Calculated properties

* ZnSe [Fm-3m], (001) in-plane biaxial strain of +1%: HSE03 calculated band-gap energy 0.0 eV [expt.: unstrained ZnSe (F-43m): band gap = 2.8 eV (bulk)]
* MnGa2S4 [I-4], -3% biaxial strain in the (001) plane: hybrid DFT (HSE06) calculated band-gap energy 3.2 eV [expt.: unstrained MnGa2S4 (I-4): band gap = 3.47 eV (single crystal, in the basal plane, spectroscopic ellipsometry)]
* Heusler SnCo2Hf: HISS calculated band-gap energy 0.0 eV
* AlGaP2O8 [C2]: PBE0 calculated band-gap energy 7.7 eV
* Al5As3Sb2 [I-4m2]: DFT (r2SCAN) calculated band-gap energy 1.3 eV
* Al2CaTe4 [Cccm]: LAK calculated band-gap energy 1.9 eV
* Zn3BeTe4 [P3m1]: DFT (PBEsol) calculated band-gap energy 1.6 eV
* Ga2Al4N3P3 [Cm]: rVV10 calculated band-gap energy 0.0 eV
* SnGeSi4 [Imm2]: M05-2X calculated band-gap energy 2.6 eV
* Hf2NS [P6_3/mmc]: HISS calculated band-gap energy 0.0 eV
* MoW3S5Se3 [P3m1], uniaxial strain ∥ [11-20]: +0.8%: TASK calculated band-gap energy 0.7 eV
* CdZn3As8 [P-3m1]: hybrid DFT (HSE06) calculated band-gap energy 0.0 eV
* TiSe [Pnma]: hybrid DFT (HSE06) calculated band-gap energy 0.0 eV
* CuPt-ordered InAlP2 [R3m]: r²SCAN+rVV10 calculated band-gap energy 1.6 eV [expt.: Al0.5In0.5P (alloy, F-43m): smallest direct gap = 2.61 eV (film, 6e+17 carriers per cm³, p-type cladding layer in laser structure, photoreflectance)]
* kesterite Cu2ZnSnSe4 [I-4], at 4.5 GPa: HISS+SOC calculated band-gap energy 1.2 eV [expt.: Cu2ZnSnSe4 (tetragonal (kesterite or stannite), I-4) at ambient pressure: band gap = 0.95 eV (300 K, spectroscopic ellipsometry)]
* Ti3InN [Pmmm]: WC calculated band-gap energy 0.0 eV
* Hf4SrBa3O12 [Amm2], under biaxial strain of +3.6% in the (001) plane, other dimensions fixed: hybrid DFT (HSE06) calculated band-gap energy 5.0 eV
* TiGeO4 [I-4m2], (001) in-plane biaxial strain of -3%: SCAN+rVV10 calculated band-gap energy 3.1 eV
* BaPbF6 [R-3m]: optB88-vdW calculated band-gap energy 2.8 eV
* KNaCa2Cl2Br4 [Amm2]: GW (G0W0@HSE06) calculated band-gap energy 7.2 eV
* Cd2SiTe4 [I-42m]: revM11 calculated band-gap energy 6.3 eV
* Al5PSb4 [I-4], (001) in-plane biaxial strain of -2.4%: hybrid DFT (HSE06) calculated band-gap energy 1.6 eV
* PbCs2Cl2At2 [I4/mmm], +2% axial strain along [110] at fixed cross-section: MS2 calculated band-gap energy 2.4 eV
* V2W [Fmmm]: BEEF-vdW calculated band-gap energy 0.0 eV
* PtSi4C4Sn [P3m1], (11-20) in-plane biaxial strain of +0.5%: HSE12s+SOC calculated band-gap energy 0.0 eV
* rhombohedral perovskite NbKO3: hybrid DFT (HSE06) calculated band-gap energy 3.7 eV
* ilmenite-type SnCaO3: vdW-DF calculated band-gap energy 2.6 eV [expt.: band gap = 4.4 eV (powder, optical absorption)]
* Pb3SnO6 [R-3], +2% uniaxial strain along [11-20], other dimensions held: hybrid DFT (HSE06) calculated band-gap energy 1.6 eV
* CuGe2P3 [Imm2]: DFT (PBEsol) calculated band-gap energy 0.0 eV [expt.: CuGe2P3 (phase not stated): band gap = 0.9 eV (298 K)]
* Mo2ZrCN2 [I4mm], fixed ZrNb2CN2 cell: DFT-LDA calculated band-gap energy 0.0 eV
* Hg3Cd3Se5Te [P3m1], (10-10) in-plane biaxial strain of -1.5%: DFT (r2SCAN) calculated band-gap energy 0.0 eV
* Hf4ON [Cmmm], fixed Hf4CN cell: hybrid DFT (HSE06) calculated band-gap energy 0.0 eV